First-principles data

InB$_2$Al$_4$N$_7$ in R3m / PET-MAD-S 1.6 (machine-learned potential) / minimum optical phonon frequency ω$_{min}$ at the Γ point (imaginary modes negative) 63.87 cm-1
SrGe2I6 in C2/m / HSE06 / theoretical bandgap 2.95 eV
Ba$_2$Sc$_2$O$_5$ in Pbam / HSE06 / theoretical bandgap 4.19 eV
Zr$_2$PdAuGa$_2$ in P$\bar{3}$m1, ordered, space group P$\bar{3}$m1, 25% unlike pairs / PBEsol / density of states within about 0.4 eV of the Fermi energy 0.552 states/eV per atom
InNbO$_4$ in P2/c, +1.5% [010] uniaxial strain, lateral dimensions fixed / GW (G₀W₀@HSE06) / theoretical bandgap 5.16 eV
Zr$_3$NiGe$_2$Si$_2$ in Pmm2, at a pressure of 5 GPa / r2SCAN / distance from Ni to its farthest first-shell neighbor 2.498 Å / (V − V$_0$)/V$_0$ -3.711 %
InSbSSe$_2$ in P3m1 / r2SCAN (remark: doubtful: it includes the strain energy of another functional's geometry) / formation energy -0.48 eV atom⁻¹
Hf$_2$CN in Pmm2 / PBEsol / formation energy -1.57 eV atom⁻¹
Sc2VAsO8 in Amm2, on the lattice of Sc2NbVO8 / r2SCAN / average distance from each atom to its closest neighbor 1.766 Å / average nearest-neighbor distance at the 4-coordinate As site 1.709 Å
Ta$_2$W$_2$Ru in I4/mmm / PET-OMat-S (machine-learned potential) / K$_0$ 255 GPa
ZrSSe in P6$_3$mc, fixed SnSSe cell / rev-vdW-DF2 / C$_{13}$ 10.14 GPa / C$_{33}$ 40.52 GPa / C$_{44}$ 8.70 GPa / isotropic Poisson ratio (VRH) 0.241
Ti$_2$SiGeO$_8$ in I$\bar{4}$m2 / r2SCAN / V/N 10.1 Å³/atom
Ba$_2$LuBiO$_6$ in C2/m / LDA / conduction-band effective mass 0.35 m₀
Sn$_2$TiPbO$_6$ in P4mm / PBEsol / theoretical smallest direct gap 1.861 eV
P$_2$Te$_2$S in R$\bar{3}$m / HSE06+D3 / theoretical bandgap 0.71 eV
Na$_4$HgP$_2$ in R$\bar{3}$m / PBEsol / minimum optical phonon frequency ω$_{min}$ at the Γ point (imaginary modes negative) 43.76 cm-1
GaB5P6 in P3m1, +1.5% biaxial strain in the (10-10) plane / r2SCAN / density of states within about 0.4 eV of the Fermi energy 0.070 states/eV per atom / strain energy per atom 6.312 meV/atom / mean in-plane stress σ$_∥$ (positive = tensile) 5.357 GPa
Mn2Ir3Zn in P4/mmm / MACE-MPA-0 (machine-learned potential) (remark: not the ground state) / V/N 13.8 Å³/atom
MnGe$_4$Se$_5$ in I4 / N12 (remark: not the ground state) / theoretical bandgap 0.31 eV
SrPdF$_6$ in R$\bar{3}$m / r2SCAN0 / theoretical smallest direct gap 5.326 eV
C$_2$H$_6$Cl$_5$TaTe in Cmc2$_1$, at a pressure of 2 GPa / LDA (remark: doubtful) / conduction-band effective mass 2.52 m₀
Mo2Si in P-31m, +1.5% biaxial strain in the (0001) plane, other dimensions held / r2SCAN / average distance from each atom to its closest neighbor 2.416 Å / minimum first-shell distance around Si 2.490 Å / distance from Si to its farthest first-shell neighbor 2.515 Å
Ag$_2$PdO$_2$ in Immm, biaxially strained by +2% in the (010) plane / PBEsol / V/N 13.6 Å³/atom; vs experimental value: unstrained Ag2PdO2 (Immm): volume = 13.56 Å³/atom (diffraction)
Mo2Ru7Co3 in Pm / HSE06 / magnetic moment per atom 0.48 μ_B/atom